Computed values

PBE run on orthorhombic HfTi2V2N5(001) surface (Immm, orthorhombic), 22.4 Å film (remark: doubtful: it includes the strain energy of another functional's geometry) finished: surface energy σ = 2.6 J m⁻²
PET-OMAD-S (machine-learned potential) run on PtCuAl4 (R-3m), Cd substituting for Al (4-fold site), 1 in 16 finished: substitution energy E_sub = 1.2 eV
PBEsol run on orthorhombic Nb2AsP(010) surface (Imm2, orthorhombic), 3.4 Å film finished: ionization energy = 5.1 eV
MACE-MPA-0 (machine-learned potential) run on tetragonal Ti2CoAl3 (P4mm, tetragonal) finished: C44 = 93.20 GPa, Poisson's ratio (Voigt–Reuss–Hill average) = 0.323, longitudinal sound velocity vl (polycrystalline) = 6.807 km/s, S-wave velocity of the polycrystalline material = 3.481 km/s, elastic-constant Debye temperature TD = 472.8 K
PBE+D3(BJ) run on tetragonal In2SbBi (P4mm, tetragonal), freestanding sheet, 2 layers (remark: doubtful) finished: near-Fermi-level density of states (DOS, window half-width ≈ 0.2 eV) = 0.282 states/eV per atom
HSE06@PBE run on zinc-blende ZnO, neutral O vacancy defect (Vac_O), 32-atom cell finished: calculated largest energy gap near the Fermi level = 2.638 eV, calculated HOMO-LUMO energy gap ΔEHL = 2.638 eV; vs measured: undoped ZnO (zinc blende, F-43m): band gap = 3.27 eV
LDA run on trigonal ScInN2 (P3m1, trigonal), neutral Sc on the In site (Sc_In), 36-atom cell, from the pure elements (remark: doubtful: it includes the strain energy of another functional's geometry) finished: E_f = -3.8 eV
PBEsol run on tetragonal WRuN (P4/nmm, tetragonal) finished: near-Fermi-level density of states (DOS, window half-width ≈ 0.4 eV) = 0.659 states/eV per atom
GFN1-xTB (tight binding) run on orthorhombic Ge4Si (Imma, orthorhombic), neutral Si self-interstitial (Si_i), 30-atom cell finished: calculated HOMO-LUMO energy gap ΔEHL = 0.000 eV
PBE run on rock-salt NaCl (Fm-3m) finished: cell length a = 5.679 angstrom, density ρ = 2.119 g/cm³, mean distance to the closest neighbouring atom = 2.839 angstrom, separation of the closest pair of atoms = 2.839 angstrom; vs measured: a = 5.64 Å (298 K), density = 2.17 g/cm³ (halite, from specific gravity)
TPSS run on MgSiO3 ilmenite(0001) surface, 18.3 Å film finished: electron affinity = 0.8 eV
PBEsol run on trigonal CoIr2Al3 (P-3m1, trigonal) finished: S-wave velocity of the polycrystalline material = 3.038 km/s, elastic-constant Debye temperature TD = 432.1 K
PBE run on monoclinic Hf3ZrS4Se4 (Pm, monoclinic), freestanding sheet, 1 layer finished: reciprocal of the direction-averaged inverse hole effective mass = 0.205 m_e
PBE run on hexagonal NiAl(10-11) surface (P6/mmm, hexagonal), 7.6 Å film finished: near-Fermi-level density of states (DOS, window half-width ≈ 0.2 eV) = 0.641 states/eV per atom
PBEsol run on trigonal NaLi2H3 (P-3m1, trigonal) finished: cell length a = 3.028 angstrom, c lattice constant = 7.432 angstrom, density ρ = 1.122 g/cm³, mean distance to the closest neighbouring atom = 2.113 angstrom, separation of the closest pair of atoms = 2.079 angstrom
rev-vdW-DF2 run on 1T-TiSe2 (P-3m1), sheet, 1 layer finished: formation energy from the elements = -1.1 eV per atom